DFT results

ScAl3O6 (R3) by vdW-DF -> calculated bandgap 5.21 eV
iron(III) vanadate (Immm) by PBE -> formation energy per atom -1.80 eV per atom; vs measured: FeVO4 (P-1): formation enthalpy -277.72 kcal/mol, or -2.0072 eV/atom (298 K)
TiInO3 (R3c) by LDA -> mean atomic volume 11.0 Å^3/atom
GaAl2BSb4 (Pmm2) by GW (G0W0 from PBE) -> calculated minimum direct band gap 0.563 eV
bismuth trioxide (Fd-3m), under biaxial strain of -0.5% in the (111) plane by rev-vdW-DF2 -> mean atomic volume 17.7 Å^3/atom; vs measured: unstrained Bi2O3 (P-421c): volume 16.91 Å³/atom (diffraction)
SnGeS4 (I-4), +2.4% uniaxial strain along [100] by mBJ -> calculated bandgap 2.99 eV
cadmium(II) chloride (Fm-3m) by PBE+D2 (remark: doubtful: it includes the strain energy of another functional's geometry) -> energy per atom referenced to the R-3m structure 238.0 meV atom⁻¹
Cu2PbSiSe4 (I-4) by PBE -> mean atomic volume 25.4 Å^3/atom
Mg3ZnO4 (R-3m), +1% [11-20] uniaxial strain by r2SCAN -> strain energy per atom 0.848 meV atom⁻¹, uniaxial stress σ (positive in tension) 2.855 GPa
CSi3 (R3m), +2.4% biaxial strain in the (0001) plane, other dimensions held by MACE-MPA-0 (machine-learned potential) -> strain energy per atom 7.835 meV atom⁻¹, average in-plane normal stress (+ tensile, − compressive) 3.389 GPa
Nb2O5 (Pbam), -0.75% biaxial strain in the (001) plane by r2SCAN -> strain energy per atom 0.577 meV atom⁻¹, average in-plane normal stress (+ tensile, − compressive) -0.714 GPa
EuGeN2 (P3m1), +2.4% [1-100] uniaxial strain by PBEsol -> magnetization M 1.67 μ_B/atom
CeO (R3m) by MACE-MPA-0 (machine-learned potential) (remark: not the ground state) -> mean atomic volume 20.0 Å^3/atom
Co5Ni3SiGe3 (P3m1) by PBEsol -> calculated bandgap 0.00 eV
InGaAl2N4 (P3m1), -1% biaxial strain in the (0001) plane by PET-OMat-S+D3(BJ) (machine-learned potential) -> mean atomic volume 11.7 Å^3/atom
Hf6TaCo3C8 (P6/mmm) by PBE -> maximum spin magnetic moment on a single atom 0.940 μB
LuGaAl2S6 (R3) by PBE -> direction-averaged hole mass m_h (harmonic mean) 0.946 mₑ
high-temperature clinoenstatite (magnesium metasilicate) by rigid-ion Morse (force field) -> mean atomic volume 11.0 Å^3/atom; vs measured: MgSiO3 (Pbca): volume 10.40 Å³/atom (diffraction)
SrAl2PbO6 (P4/mmm) by PBEsol -> electronic density of states near the Fermi level (within about 0.2 eV) 0.566 states/eV per atom
Ca2TiSnO6 (P4/mmm) by PBEsol -> formation energy per atom -2.65 eV per atom
Au2In2SeS3 (C2) by PET-MAD-S 1.6 (machine-learned potential) -> bulk elastic modulus 23 GPa
BaSrZr2O6 (Amm2) by r2SCAN -> direction-averaged hole mass m_h (harmonic mean) 1.289 mₑ
Pb2SnS4 (Ama2) by rSCAN (remark: doubtful: it includes the strain energy of another functional's geometry) -> formation energy per atom -0.57 eV per atom
hafnium titanate (Pmn2_1), +2.25% shear, axes [001] and [010] by PBE (remark: doubtful) -> direction-averaged hole mass m_h (harmonic mean) 4.195 mₑ